compound; space group; system; theory; result; lab value
Y2MgCo5Ni4; R3m; double counting: fixed, bands: pbesol, kelvin: 600; PBEsol+DMFT at 600 K with a fixed double counting; relative DMFT spectral weight of the magnetic ions at the poorer gap edge (taken as 0 for no gap or a gap set by a wide band) 0.00 %; -
AuVCl6; Cmcm; -; r²SCAN+U+rVV10; formation energy -0.9 eV/atom; -
rock-salt ZrN; -; -; r²SCAN; average volume per atom 12 Å³/atom; volume 11.99 Å³/atom (diffraction)
Fe6AlGe; P4/mmm; -; r²SCAN; average volume per atom 12 Å³/atom; -
Ca3NbO5; P6_3/mmc; -; r²SCAN; formation energy -2.9 eV/atom; -
Mn4FeSiB2; I4/mcm; double counting: fixed, kelvin: 600; r²SCAN+DMFT at 600 K with a fixed double counting; relative DMFT spectral weight of the magnetic ions at the poorer gap edge (taken as 0 for no gap or a gap set by a wide band) 0.00 %; -
LiNiMnRuO6; R3; -; r²SCAN+U; "crystal density 5.39 g/cm³; decomposition energy ΔE_d (compound minus competing phases) 23 meV atom⁻¹"; -
NaMo(PO4)F; C2/c; -; r²SCAN; "crystal density 3.92 g/cm³; atomization energy per atom 5.16 eV/atom"; -
(110) ReTc3 surface; Pm-3n; -; GGA-PBEsol; work function 4.7 eV; -
NaBaPoBr; P4/nmm; -; r²SCAN; "crystal density 5.15 g/cm³; decomposition energy ΔE_d (compound minus competing phases) 111 meV atom⁻¹; atomization energy per atom 3.39 eV/atom"; -
(10-11) LiBeBi surface; P6_3mc; -; r²SCAN+rVV10; surface energy per unit area 0.7 J m-2; -
InAsSe3; R-3; -; r²SCAN+rVV10; calculated minimum direct band gap 1.29 eV; -